Computed values

DFT-PBE gives GdNiSi (Pnma) a maximum on-site magnetic moment of 6.95 μ_B, a saturation magnetic polarisation Js of 0.00 T, an absolute DOS spin polarization at EF of 0.0 % and a magnetic energy difference ΔE = E_other − EFM (lowest-energy other order) of -5 meV per magnetic atom. DFT-PBE predicts that CaMn₃Fe₃P₄ (P6̄m2) has a mean atomic volume of 12.4 Å³/atom. r2SCAN+rVV10 gives Ba₂(OH)₄·3H₂O (Pm) an E_form of -1.54 eV per atom. DFT-PBE predicts that Li₃C (Fm3̄m) (spin-paired calculation) has an E_form of 0.46 eV per atom. r2SCAN+U predicts that RbMnF₄ (C2/m) has an E_form of -2.95 eV per atom. DFT-r2SCAN gives Nb4Al (I4/mmm) a magnetization M of 0.00 μB per atom. Experiment gives MnO (Fm-3m) a volume of 11.02 Å³/atom (diffraction). PBE+U gives MnO (Pmn21) a mean atomic volume of 14.5 Å³/atom. r2SCAN+U+rVV10 predicts that MnNbCl₆ (P2/m) has a magnetization M of 0.00 μB per atom. DFT-r2SCAN predicts that PtZnGa (Pnma) has a magnetization M of 0.00 μB per atom. DFT-r2SCAN gives NaGeOsO₆ (P312) an E_form of -1.40 eV per atom. DFT-r2SCAN gives LaMg₂TaO₆ (P2₁) a calculated direct band gap of 4.69 eV. r2SCAN+U gives Ba₃AgGaGeO₈ (Cm) an E_form of -2.22 eV per atom. DFT-HSE06 gives RbCu₂IBr₂ (Cmcm) a calculated direct band gap of 3.53 eV. DFT-HSE06 predicts that BC₂N (R3m) has a magnetization M of 0.00 μB per atom. DFT-r2SCAN predicts that TiCuGe (P6₃mc) has a G-modulus of 79 GPa and an E of 199 GPa. DFT-r2SCAN predicts that Ta₄Ir₅P₅ (I4̄) has a magnetization M of 0.00 μB per atom.